{"compound": "TbN", "space_group": "Fm-3m", "method": "HSEsol", "formation energy per atom [eV atom⁻¹]": -1.9, "measured": "formation enthalpy -1.72 eV/atom (rock salt)"}
{"compound": "zircon-type erbium orthovanadate", "method": "rev-vdW-DF2", "C33 [GPa]": 315, "C44 [GPa]": 47.5, "C66 [GPa]": 19.6, "measured": "C33 313 GPa (Brillouin scattering), C44 50.1 GPa (Brillouin scattering), C66 17.7 GPa (Brillouin scattering)"}
{"compound": "cadmium antimonide (CdSb)", "space_group": "Pbca, orthorhombic", "method": "PBE0", "incompressibility [GPa]": 46}
{"compound": "titanium tin carbide MAX phase", "method": "optB88-vdW", "C33 [GPa]": 262, "C44 [GPa]": 93.8, "C66 [GPa]": 88.1}
{"compound": "gallium(III) nitride (GaN)", "method": "r2SCAN+rVV10", "isotropic shear modulus [GPa]": 114, "Young's modulus of a randomly oriented polycrystal [GPa]": 287, "isotropic Poisson ratio ν": 0.261, "C11 [GPa]": 366, "C12 [GPa]": 137, "C13 [GPa]": 98.5, "measured": "shear modulus 120 GPa (isotropic average), Young's modulus 320 GPa, Poisson's ratio 0.23 (biaxial strain, survey of literature data, x-ray lattice strain), C11 390 GPa (298 K), C12 145 GPa (wurtzite), C13 106 GPa (wurtzite, single crystal, bulk)"}
{"compound": "zircon-type yttrium chromate(V)", "method": "r2SCAN0", "calculated direct band gap [eV]": 3.43}
{"compound": "Pb3Sc5", "space_group": "P6_3/mcm, hexagonal", "method": "r2SCAN", "formation energy per atom [eV atom⁻¹]": -0.6, "measured": "formation enthalpy -490.4 kJ/mol (high-temperature direct synthesis calorimetry)"}
{"compound": "Li6Rb5B11O22", "space_group": "C2, monoclinic", "method": "r2SCANh", "lattice parameter a [Å]": 11.614, "b [Å]": 7.093, "c lattice constant [Å]": 13.735, "β [degrees]": 107.01}